Computed values

compound	space group	case	experiment	functional	result
Cu5TeS2	Cmc21	-	-	r2SCAN	shear modulus 17 GPa; Young's modulus 47 GPa
tetragonal Sc₂₀O₁₉	I4/m	-	-	r2SCAN+rVV10	shear modulus 109 GPa; Young's modulus 273 GPa
tetragonal KNi₄Ge₃	P4/mmm	-	-	r2SCAN	shear modulus 22 GPa; Young's modulus 60 GPa
orthorhombic Cu₂CoSiO₄	Pmn2₁	-	-	r2SCAN+U	calculated least direct gap 0.86 eV
monoclinic NbV₃O₁₀	P2₁	-	-	r2SCAN	volume 15.3 Å³/atom
NaAlGeO4	I-4	-	-	r2SCAN	volume 14.0 Å³/atom
monoclinic Y₄SiTe₃	P2/c	-	-	r2SCAN	energy of formation -1.48 eV/atom
CaAlBO4	I-4	-	CaAlBO4 (Ccc2): volume 12.89 Å³/atom (diffraction)	r2SCAN	volume 11.6 Å³/atom
hexagonal BaCaSi	P6̄2m	-	-	r2SCAN+rVV10	density 3.48 g/cm³; energy above competing phases 58 meV/atom; cohesive energy 3.58 eV/atom; states at Fermi level 0.01 per eV per atom
Cs2SnO3	Cmcm	-	-	HSE06	calculated least direct gap 4.19 eV
cubic CaFe₃Ti₄O₁₂	Im3̄	-	-	r2SCAN+U	density 4.69 g/cm³; energy above competing phases 29 meV/atom
rhombohedral Li₂HgSn₂F₁₂	R3̄	(011̄5) slab	-	r2SCAN+rVV10	surface energy 0.51 J/m2
monoclinic Ta₂Se₃	P2₁/m	-	-	r2SCAN	surface energy of the lowest termination of the easiest face 0.13 J/m²; work function of the lowest termination of the easiest face 4.58 eV
trigonal La₃CrRu₉Rh₂As₃₆	P3̄	-	-	r2SCAN	energy of formation -0.58 eV/atom
NaMgSCl	Pnma	(101) surface	-	r2SCAN	ionization energy 5.42 eV
orthorhombic Th₃Te	Pbcm	-	-	r2SCAN	bulk modulus 57 GPa